Computed values

According to DFT (PBEsol), Cs2O6BrCl (Cm) has a lattice constant a of 6.616 Å, a lattice constant b of 6.385 Å, a lattice constant c of 9.236 Å, a density of 4.067 g/cm³, a mean distance to the nearest neighbour of 1.908 Å and a β of the conventional cell of 93.00 °.
At the TPSS level, Hf3ZrO8 (P1) shows a hole mass (harmonic mean over directions) of 1.868 m_e.
According to DFT (PBEsol), the (110) surface of InBi (F-43m) (9.5 Å film) has an electron affinity of 3.93 eV.
At the EAM (force field) level, intermetallic AlCu (R-3m) shows a volume of 13.0 Å³/atom. In the lab, AlCu (C2/m) shows a volume of 14.03 Å³/atom (diffraction).
According to DFT-LDA, a neutral Sc monovacancy in scandium gold germanide (ScAuGe) (P6_3mc) (36-atom cell, from the pure elements) (remark: doubtful: it includes the strain energy of another functional's geometry) has a defect formation energy of 2.91 eV.
According to r²SCAN+rVV10, Cd2TeSe (P-4m2) has a calculated widest gap near the Fermi level of 0.866 eV and a calculated gap between filled and empty levels of 0.866 eV.
At the DFT-LDA level, a two-dimensional crystal of SnPbSSe (remark: doubtful: it includes the strain energy of another functional's geometry) shows an energy of mixing from Sn2SSe and Pb2SSe as such sheets of -0.186 meV/atom.
At the DFT (PBE) level, the (11-20) surface of rhombohedral Bi (R-3m) (4.6 Å film) shows a surface energy of 0.23 J/m2. Experimentally, Bi (phase not stated) has a mean surface energy of 0.521 J/m² (512 K, in vacuum or argon).
According to DFT (PBE), a neutral interstitial Cu atom in zirconium platinum silicide (ZrPtSi) (F-43m) (24-atom cell) has a calculated widest gap near the Fermi level of 0.622 eV and a calculated gap between filled and empty levels of 0.000 eV.
At the HSE06 hybrid DFT level, a (11-20)-oriented surface of AlBN2 (P3m1) (7.1 Å film) shows an electron affinity of 2.01 eV.
At the PBE+D3(BJ) level, a sheet of WMoSe3Te (Pmc21) (2 layers) shows a cleavage energy of 0.60 J/m2.
At the r²SCAN+SOC level, a neutral H interstitial in TiNbSiGe (Cm) (32-atom cell) shows a density of states within about 0.4 eV of the Fermi level of 0.443 states/eV per atom.
According to LAK, potassium rubidium chromium fluoride (KRbCrF6) (F-43m) has an energy of formation of -3.04 eV/atom.
At the CHGNet 0.3.0 (machine-learned potential) level, a (110)-oriented surface of magnesium zinc oxide (Mg3ZnO4) (P4/mmm) (10.6 Å film) shows a surface energy of 0.71 J/m2.
At the EAM (force field) level, intermetallic PtPdCu2 (C2/m) (remark: without LO-TO splitting) shows a top optical phonon of 250 cm-1.
At the DFT (PBEsol) level, a (111)-oriented surface of intermetallic RuAg2 (Fm-3m) (10.8 Å film) shows a work function of 4.92 eV.